First-principles data

At the r2SCAN+D3(BJ)-ATM level, CdI2-type platinum diselenide (-2.4% uniaxial strain along [1-100]) (remark: doubtful: it relaxed to a cell whose proportions differ from the given one's by over 8%) shows a calculated band gap of 0.13 eV. When PtSe2 (1T, P-3m1) is measured, the band gap is 0.62 eV (film, bilayer, scanning tunneling spectroscopy).
At the r2SCAN+rVV10 level, monoclinic indium monoselenide (remark: without LO-TO splitting) shows a maximum zone-center phonon frequency (no LO-TO splitting) of 220 cm-1. When InSe (gamma (layered), R3m) is measured, the highest zone-centre phonon is 227 cm⁻¹ (Raman).
According to PBE, hafnium titanate in P-4m2 (at 6 GPa) has a V/N of 10.3 Å3/atom.
According to r2SCAN, Re3WSTe7 in Pm has a DOS within ~0.4 eV of EF of 0.398 states/eV per atom.
At the PBEsol level, Mo3VP4 in Pmm2 shows a DOS within ~0.2 eV of EF of 0.554 states/eV per atom.
At the SevenNet-0 (machine-learned potential) level, zincblende tin carbide shows a compression modulus of 157 GPa.
According to PBE+D3(BJ), Al2AsPO8 in P222 has a crystallographic density Dx of 2.722 g/cc, an avg. NN distance rNN of 1.684 Å, a lattice parameter a of 4.802 Å, a b-axis length of 5.052 Å, a unit-cell edge length c of 7.239 Å and an average distance from the As site to its 4 nearest neighbors of 1.744 Å.
According to MACE-MPA-0+D3(BJ) (machine-learned potential), SnMg2Se3 in Immm has a lowest zone-center optical phonon frequency (negative if imaginary) of 71.65 cm-1.
At the LDA level, Mo2WC3 in P-6m2 (at 9 GPa) shows a DOS within ~0.2 eV of EF of 0.188 states/eV per atom.
According to GFN1-xTB (tight binding), Mo2Nb2Se7Te in Pm (remark: doubtful: it relaxed to a cell whose proportions differ from the given one's by over 8%) has a calculated band gap of 0.00 eV.
According to PBE, a sheet of InGaSe3 (+1% uniaxial strain in its plane, at right angles to a shortest lattice vector) (remark: doubtful) has an ionization potential (IP) of 6.18 eV.
According to PBE, In2GaAl4As7 in Imm2 (on the lattice of In2GaAl4P7) has an avg. NN distance rNN of 2.411 Å and an average distance from the As site to its 4 nearest neighbors of 2.440 Å.
At the rigid-ion Morse (force field) level, ZrGeO4 in Pmn21 shows a lowest zone-center optical phonon frequency (negative if imaginary) of 95.39 cm-1.
At the HSE06+D4 level, Ga3PAs2 in Imm2 shows a calculated band gap of 1.48 eV.
According to revTPSS, Ge3Si3N8 in R3 has a calculated band gap of 3.32 eV.
At the PBE level, Al4P2AsSb in Pmm2 (+0.5% uniaxial strain along [100]) (remark: doubtful) shows a static k value of 11.7.